First-principles data

| Formula | Symmetry | System | Theory | Computed min. direct gap [eV] | expt. |
|---|---|---|---|---|---|
| MgCdHf2O6 | R3 | - | PBE0@PBE | 6.140 | - |
| strontium monoxide | P63/mmc | - | DFT (PBEsol) | 3.038 | SrO (Fm-3m): smallest direct gap = 5.79 eV (at X, at an unstated temperature, by optical measurements, on a single crystal) |
| O6PbSrTi2 | P4/mmm | - | optB88-vdW | 2.004 | - |
| SSeZn2 | P-4m2 | +1.2% uniaxial strain parallel to [001] | GLLB-SC | 2.581 | - |